Benchmark for CsHg5Cl11 (C2/m)

Volume. Experiment gives 28.81 Å³/atom (diffraction). Calculations give 27.7 Å³/atom with r2SCAN+rVV10.